Hf2PdCu3 (space group P4mm) by PET-OMAD-S (machine-learned potential) -> lowest optical phonon at the zone centre (negative if imaginary) 73.76 cm⁻¹
Mg<sub>4</sub>ZnO<sub>5</sub> (space group R-3m), under biaxial strain of +1.6% in the (0001) plane, other dimensions fixed by r2SCANh -> theoretical band gap 4.94 eV
Zn2SnGeAs4 (space group I-4) by PET-OMat-S (machine-learned potential) (remark: without LO-TO splitting) -> top optical phonon 244 cm⁻¹
Y<sub>2</sub>O<sub>2</sub>Te (space group I4/mmm) by PBEsol -> lowest optical phonon at the zone centre (negative if imaginary) 72.32 cm⁻¹, mean lattice thermal conductivity at 300 K 4.861 W/(m K), lattice thermal conductivity across the c axis at 300 K 6.224 W/(m K), mean lattice thermal conductivity at 300 K with a single isotope of each element 4.888 W/(m K)
InGaSTe (space group Pm) by PBEsol -> volume 25.8 Å³ per atom
Hf<sub>4</sub>AgGaN<sub>2</sub> (space group P-6m2) by HSE06 -> theoretical band gap 0.00 eV
Hf2TiGeO8 (space group Cmmm), on the lattice of Hf2SnGeO8 by LDA -> theoretical smallest direct gap 1.437 eV
BaGa2Te4 (space group Cccm), on the lattice of SrGa2Te4 by HSE06 -> theoretical band gap 1.19 eV
wurtz-stannite Ag<sub>2</sub>CdSiS<sub>4</sub>, biaxial ε<sub>∥</sub> = +0.8%, (010) plane by PET-OMAD-S+D3(BJ) (machine-learned potential) -> volume 20.9 Å³ per atom
Be2RuH6 (space group Fm-3m) by EV93 -> hole mass (harmonic mean over directions) 0.496 m_e
GaSb<sub>3</sub>SeTe<sub>5</sub> (space group Pm) by r2SCAN+D3(BJ) (remark: without LO-TO splitting) -> top optical phonon 188 cm⁻¹
KCd2InSe4 (space group I-42m), +1% biaxial strain in the (001) plane by r2SCAN -> volume 30.6 Å³ per atom
Mg2HfZr7Zn2 (space group I4mm), +3% uniaxial strain along [001] by r2SCAN -> theoretical band gap 0.00 eV
KGeTaO<sub>5</sub> (space group C2/c) by optB88-vdW -> theoretical band gap 3.36 eV
AlB<sub>2</sub>P<sub>2</sub>As (space group I-4m2) by r2SCAN -> energy of formation -0.26 eV per atom
Al<sub>8</sub>P<sub>4</sub>As<sub>3</sub>Sb (space group P3m1) by r2SCAN -> volume 22.4 Å³ per atom
Ti2CuNi3Al2 (space group P-4m2) by HSE06 -> energy of formation -0.56 eV per atom
Ca<sub>4</sub>S<sub>3</sub>Se (space group P4/mmm), 0.5 GPa by r2SCAN+D4 (remark: without LO-TO splitting) -> top optical phonon 290 cm⁻¹
Ni6Ga4AlSi (space group I4/mmm) by vdW-DF2 -> density of states within about 0.4 eV of the Fermi level 0.393 states/eV per atom
KLiS (space group P-6m2) by WC -> lowest optical phonon at the zone centre (negative if imaginary) 136.5 cm⁻¹
Sr<sub>3</sub>CaZn<sub>2</sub> (space group P4/mmm) by PBEsol -> lowest optical phonon at the zone centre (negative if imaginary) 49.49 cm⁻¹, resistivity from phonons at 300 K (in the basal plane) 33.73 μΩ cm, resistivity from phonons at 300 K (along c) 53.88 μΩ cm, electron-phonon coupling constant λ 0.247, electrons' mean free path at 300 K 7.159 nm
BaTa2O6 (space group P-31m) by PET-OMat-S (machine-learned potential) -> lowest optical phonon at the zone centre (negative if imaginary) 30.39 cm⁻¹, mean lattice thermal conductivity at 300 K 3.186 W/(m K), lattice thermal conductivity across the c axis at 300 K 3.884 W/(m K), lattice thermal conductivity along the c axis at 300 K 1.790 W/(m K), mean lattice thermal conductivity at 300 K with a single isotope of each element 3.189 W/(m K)
InBr<sub>2</sub>I (space group C2/m) by r2SCAN+rVV10 -> mean distance from the In site to its 10 nearest neighbours 3.514 Å
Ag<sub>2</sub>CdSnSe<sub>2</sub>Te<sub>2</sub> (space group Fmm2) by PBEsol -> lowest optical phonon at the zone centre (negative if imaginary) 24.74 cm⁻¹, mean lattice thermal conductivity at 300 K 1.134 W/(m K), mean lattice thermal conductivity at 300 K with a single isotope of each element 1.137 W/(m K)
ilmenite-type CaSnO<sub>3</sub> by PBEsol -> volume 13.3 Å³ per atom [experiment: volume 13.29 Å³/atom (diffraction)]
Cu<sub>2</sub>InScO<sub>4</sub> (space group P2/m) by WC -> theoretical smallest direct gap 1.409 eV
Cs2TlCl3 (space group Immm), +0.75% biaxial strain in the (001) plane by SCAN+rVV10 -> volume 38.3 Å³ per atom
skutterudite IrSb<sub>3</sub>, biaxial ε<sub>∥</sub> = -0.8%, (111) plane by r2SCAN -> energy relative to the unstrained cell 2.137 meV/atom, mean in-plane stress, positive in tension -1.710 GPa
AgHg<sub>2</sub>InSe<sub>4</sub> (space group I-42m) by r2SCAN (remark: without LO-TO splitting) -> top optical phonon 200 cm⁻¹
RbYSnBr<sub>6</sub> (space group P312) by r2SCAN+SOC -> energy of formation -1.82 eV per atom
Cs<sub>2</sub>RbIrO<sub>6</sub> (space group Fm-3m) by r2SCAN -> energy of formation -1.11 eV per atom
Mg3Hf2 (space group R-3m) by r2SCAN -> energy of formation 0.03 eV per atom